DFT results

Compound & Symmetry & Case & lab value & Method & Remark & Result \\
\hline
C5H4Br2OS2 & C2/c & at 3 GPa & - & HSE06+D3(BJ) & - & theoretical direct gap E$_{g}$,dir 3.276 eV; hole conductivity effective mass (directional harmonic mean) 0.795 m_0 \\
Ba$_{3}$Nb$_{2}$O$_{9}$Sn & No. 164 & (10$\bar{1}$0) biaxial strain, ε = -2% & - & PBEsol+DMFT & - & highest long-lived on-site d-electron moment in the paramagnetic (PM) phase 0.353 Bohr magnetons; maximum equal-time d-shell moment 1.496 Bohr magnetons; quasiparticle mass enhancement 1.381 \\
La$_{3}$Pt$_{4}$Sc & No. 123 & - & - & HSE03 & doubtful & density of states N(E) averaged over approximately E$_{F}$ ± 0.2 eV 0.605 states/eV per atom \\
HgMg$_{2}$Se$_{2}$Te & No. 8 & - & - & DFT-PBEsol & - & CBM effective mass 0.12 m_0 \\
GeNi$_{3}$Si$_{2}$ & No. 25 & - & - & DFT-r2SCAN & - & a-axis length 3.099 Å; b-axis lattice constant 3.262 Å; lattice constant c 14.11 Å; volumetric mass density 7.098 g/cm^3; mean distance to the closest neighbouring atom 2.323 Å; shortest bond length from Ni to its first coordination sphere 2.290 Å \\
S$_{3}$Se$_{2}$Sn$_{3}$Te & No. 156 & - & - & BEEF-vdW & doubtful: the average over energy may be far from the value at the Fermi level itself, and can even change the other way & density of states N(E) averaged over approximately E$_{F}$ ± 0.2 eV 0.152 states/eV per atom \\
ClSeY & No. 59 & - & - & rev-vdW-DF2 & doubtful & CBM effective mass 0.66 m_0 \\
Rh$_{4}$Ti$_{3}$V & No. 139 & - & - & HISS & - & theoretical band-gap energy 0.0 eV \\
chloranil (C$_{6}$Cl$_{4}$O$_{2}$) & - & - & - & rVV10 & - & hole conductivity effective mass (directional harmonic mean) 2.212 m_0 \\
GeHgTe$_{4}$Zn$_{2}$ & No. 12 & - & - & PET-OMAD-S (machine-learned potential) & - & ΔH$_{f}$ -0.1 eV per atom \\
Mg$_{3}$Ni$_{4}$V & No. 166 & - & - & DFT-PBEsol & - & volume per atom 13 Å³ per atom \\
C$_{10}$H$_{8}$I$_{2}$N$_{2}$Pt & No. 15 & at p = 1.5 GPa & C10H8I2N2Pt (C2/c) at ambient pressure: volume = 13.24 Å³/atom (295 K, diffraction) & HSE06+D3 & - & volume per atom 12 Å³ per atom \\
kesterite-type copper zinc tin sulfide & - & - & - & DFT-r2SCAN & - & CBM effective mass 0.12 m_0 \\
Hf2SnS5Se & P3m1 & -1.5% biaxial strain in the (0001) plane & - & r2SCANh & - & theoretical band-gap energy 1.2 eV \\
MoS$_{3}$Sr & No. 221 & at p = 6 GPa & - & DFT-r2SCAN & - & a-axis length 4.665 Å; volumetric mass density 4.576 g/cm^3; mean distance to the closest neighbouring atom 2.526 Å; shortest bond length from Mo to its first coordination sphere 2.333 Å; maximum first-shell bond length around molybdenum 2.333 Å; relative volume variation -5.426 % \\
In5P2As3 & I-4m2 & -0.8% biaxial strain in the (110) plane & - & DFT-r2SCAN & - & energy relative to the unstrained structure 0.968 meV/atom; half-trace of the in-plane stress tensor (compression negative) -0.696 GPa \\